MoIn2SbO8 [Cmmm] / DFT (r2SCAN) / heat of formation: -1.89 eV/atom
Sr4SnS5 [I4/m] / DFT (LDA) (remark: doubtful: it includes the strain energy of another functional's geometry) / heat of formation: -2.08 eV/atom
TiVCr [Imma] / MACE-MPA-0 (machine-learned potential) / heat of formation: 0.20 eV/atom
pyrochlore bismuth iridate / DFT (LDA) / heat of formation: -1.37 eV/atom
TiNb6Pb [Amm2] / hybrid DFT (HSE06) (remark: doubtful: it includes the strain energy of another functional's geometry) / heat of formation: 0.00 eV/atom
Ba6AlBiSb [P-6] / hybrid DFT (HSE06) (remark: doubtful: it includes the strain energy of another functional's geometry) / heat of formation: -0.69 eV/atom
Cs2BeSi [Cmcm] / DFT (LDA) (remark: doubtful: it includes the strain energy of another functional's geometry) / heat of formation: 0.12 eV/atom
Fe3Co2Mn [P-3m1] / DFT (r2SCAN) / heat of formation: -0.06 eV/atom
MgAg5P [P4/mmm] / optB86b-vdW (remark: doubtful: it includes the strain energy of another functional's geometry) / heat of formation: 0.01 eV/atom
V5Ag7 [C2/m] / DFT (PBEsol) / heat of formation: 0.35 eV/atom
Hg2SnSiP4 [Ama2] / DFT (PBEsol) / heat of formation: -0.01 eV/atom
RuCoCu2Al6 [P3m1] / DFT (PBEsol) / heat of formation: -0.40 eV/atom
MgAgScSe3 [Cm] / hybrid DFT (HSE06) (remark: doubtful: it includes the strain energy of another functional's geometry) / heat of formation: -1.24 eV/atom
Sc4ZrO [C2/c] / DFT (PBEsol) / heat of formation: -1.04 eV/atom
Ru3Cu7 [Cm] / DFT (PBEsol) / heat of formation: 0.19 eV/atom
HfZr2Mn3 [P-3m1], spins ferromagnetic / DFT (LDA) (remark: doubtful: it includes the strain energy of another functional's geometry) / heat of formation: 0.21 eV/atom
Ag2CdSiTe4 [Ama2] / PET-OMat-S (machine-learned potential) / heat of formation: -0.10 eV/atom
PbCd4S3Te2 [I4/mmm] / MACE-MPA-0 (machine-learned potential) / heat of formation: -0.40 eV/atom
Hf5ZrC4N2 [C2/m] / PET-OMat-S (machine-learned potential) / heat of formation: -1.32 eV/atom
BaZrTi2O7 [C2] / DFT (PBEsol) / heat of formation: -3.23 eV/atom
KFeF6 [R-3] / DFT (PBEsol) / heat of formation: -2.12 eV/atom
Ni3N2 [R-3c] / vdW-DF-cx / heat of formation: 0.18 eV/atom
CH3Cl [P21/c] / rVV10 / heat of formation: -0.33 eV/atom
Ta2C [I4/mcm] / DFT (r2SCAN) / heat of formation: -0.20 eV/atom [experiment: Ta2C (P-3m1): formation enthalpy -200 kJ/mol (give or take 0.033, derived from data at 1,740 to 1,900 K, at 298 K, from equilibrium pressures of CO)]